formula & symmetry & system & experiment & method & calculated max. energy gap near E$_F$ [eV] & calculated energy separation between the highest filled and lowest empty states [eV] \\
\hline
Pb$_4$SSe$_2$Te & R3m, #160 & - & - & DFT (r2SCAN) & 0.772 & 0.772 \\
MgZn2O3 & Cc & S substituting for O (site 1 of 3), 1 in 18 & MgZn2O3 (alloy, P63mc): band gap = 3.99 eV (film, optical transmission) & hybrid DFT (HSE06) & 2.947 & 2.947 \\